Formula, Symmetry, System, Functional, Remark, Result, experiment
In4SeS, Amm2, "+1.5% biaxial strain parallel to (001), zero out-of-plane strain", r2SCAN+SOC, -, mean density of states in a window of roughly ±0.2 eV centred on EF 0.210 states/eV per atom, -
Hf2Ti2PdCu, Cmmm, -, OFR2, -, mean density of states in a window of roughly ±0.2 eV centred on EF 0.635 states/eV per atom, -
MgPb2ZnTe4, I-4, -, TASK, -, conduction-band effective mass 0.47 m_0, -
A15 tantalum, -, -, GGA-PBEsol, -, mean density of states in a window of roughly ±0.2 eV centred on EF 1.039 states/eV per atom; Voigt–Reuss–Hill shear modulus 58.97 GPa; isotropic Young's modulus in the Voigt–Reuss–Hill (VRH) scheme 161.5 GPa; elastic modulus C11 297.9 GPa; elastic modulus C12 160.8 GPa; elastic modulus C44 53.33 GPa, "Ta (Im-3m): shear modulus = 69 GPa (annealed), Young's modulus = 186 GPa (bulk)"
HgB2C8N8, P-3m1, -, HSE06+D3(BJ), -, calculated minimum direct band gap 6.366 eV, -
Ti4Pd3Pt, Fmm2, -, GGA-PBEsol, -, volume 15 A^3/atom, -
Mo6Co7, R-3m, +1.6% uniaxial strain along [0001], SevenNet-0 (machine-learned potential), -, strain energy Es 1.938 meV atom⁻¹; applied uniaxial stress (σ > 0 for tension) 2.994 GPa, -
Ce3FeSn, Pm-3m, -, PET-OMat-S (machine-learned potential), -, volume 26 A^3/atom, -
Ge3SeTe2, Pmmn, uniaxial strain ε = -1.2% along [100], GGA-PBEsol, -, volume 24 A^3/atom, -
C12H14N4O2, P21/c, -, HSE06+D3, -, volume 9 A^3/atom, "volume = 9.33 Å³/atom (288 K, diffraction)"
Hf6NiGa2, P-62m, uniaxial strain ε = -1.5% along [0001], SOGGA, doubtful, strain energy Es 2.304 meV atom⁻¹, -
C8H10FNO, P-1, -, r2SCAN+D3(BJ), -, calculated E_gap 3.2 eV, -